orthorhombic Rb2S4SeZn2Zr [Cmcm] by HSE => theoretical electronic band gap 0.9 eV
triclinic As24Ge16MnP7SbZn15 [P1] by r²SCAN => theoretical electronic band gap 0.7 eV
IrPS [Pca21] by r2SCAN+rVV10 => theoretical electronic band gap 1.9 eV
scheelite-type AsLaO4 by HSE => theoretical electronic band gap 6.3 eV
trigonal Mo4N16Na3Si4Ti3 [P-3m1] by r²SCAN => theoretical electronic band gap 0.0 eV
trigonal Bi3Na2O13ReSr [P-3] by HSE => theoretical electronic band gap 2.7 eV
tetragonal AgBa4Bi2Cu [P4/mmm] by HSE => theoretical electronic band gap 0.3 eV
rhombohedral NaSbTe2 [R-3m] by HSE => theoretical electronic band gap 1.2 eV [experiment: NaSbTe2 (alloy, Fm-3m): band gap = 0.47 eV]
La2O2(SO4) [C2/c] by HSE => theoretical electronic band gap 6.9 eV [experiment: band gap = 5.3 eV (monoclinic)]
monoclinic Al2MgO4 [P21/m] by HSE => theoretical electronic band gap 6.1 eV
orthorhombic ClGaI2V [Cmcm] by r2SCAN+rVV10 => theoretical electronic band gap 1.5 eV
Cd4AuAl(BF4)4F12 [P-1] by HSE => theoretical electronic band gap 3.3 eV
cubic Ga2Te3 [Fd-3] by r2SCAN+rVV10 => theoretical electronic band gap 0.8 eV [experiment: Ga2Te3 (F-43m): band gap = 1.1 eV (298 K)]
Li18Cd11Sn9SbHS39 [P1] by HSE => theoretical electronic band gap 2.6 eV
Mg2Au3TaO6 [C2/m] by HSE => theoretical electronic band gap 2.0 eV
rhombohedral AlCdSbSe [R3m] by HSE => theoretical electronic band gap 1.3 eV